DFT results

| Crystal | Symmetry | Case | Method | Remark | Result | expt. |
|---|---|---|---|---|---|---|
| orthorhombic TiNiAl | Amm2 | +3% uniaxial strain along [010] | MEAM (force field) | - | strain energy Es 5.455 meV per atom; tension-positive uniaxial stress 4.334 GPa | - |
| tetragonal FeCu3 | P4/mmm | -1.2% biaxial strain in the (001) plane | EAM (force field) | - | mean atomic volume 11.9 Å^3/atom | - |
| orthorhombic CoNi3 | Cmmm | -2% biaxial strain in the (001) plane | MEAM (force field) | - | mean atomic volume 10.7 Å^3/atom | - |
| orthorhombic ordered Zr0.5Ti0.5Ge | Pmma | -1% biaxial strain in the (001) plane | GGA-PBEsol | - | density of states N(E) averaged over approximately EF ± 0.4 eV 0.523 states/eV per atom; strain energy Es 2.743 meV per atom; average in-plane stress (σxx + σyy)/2 (tensile > 0) -2.654 GPa | - |
| Cr6AgGe4 | R-3m | - | GGA-PBE | - | enthalpy of formation 0.11 eV/atom | - |
| rhombohedral ordered Ge0.5Si1.5C3 | R3m | at 1 GPa | GFN1-xTB (tight binding) | - | mean atomic volume 10.6 Å^3/atom | - |
| wurtzite InN | - | +0.5% biaxial strain in the (0001) plane | GGA-PBE | - | mean atomic volume 16.1 Å^3/atom | unstrained InN (P63mc): volume = 15.39 Å³/atom (diffraction) |
| trigonal Ti2Si3C3Sn2 | P3m1 | - | DFT-LDA | - | density of states N(E) averaged over approximately EF ± 0.2 eV 0.629 states/eV per atom; spin polarisation near the Fermi level 7.67 %; maximum local spin moment 0.245 μ_B | - |
| SiO2 | I4/mmm | - | GGA-PBEsol | doubtful | directionally averaged hole effective mass (harmonic mean) 1.715 m_e | - |
| tetragonal AlBAs2 | P-4m2 | - | PET-OMAD-S (machine-learned potential) | - | C44 62.46 GPa; Poisson's ratio (Voigt–Reuss–Hill average) 0.260; theoretical Vickers hardness (Hv, empirical model) 7.834 GPa; longitudinal wave velocity of the polycrystalline aggregate 6.088 km/s; transverse sound velocity vt of the polycrystalline aggregate 3.467 km/s; Debye temperature derived from elastic moduli 437.4 K | - |
| TiTa2NbCo8 | P3m1 | - | GGA-PBEsol | - | enthalpy of formation -0.26 eV/atom | - |
| ordered GaSe0.5S0.5 | - | 2D form | MACE-MPA-0 (machine-learned potential) | without LO-TO splitting | top zone-centre optical mode 301 1/cm | - |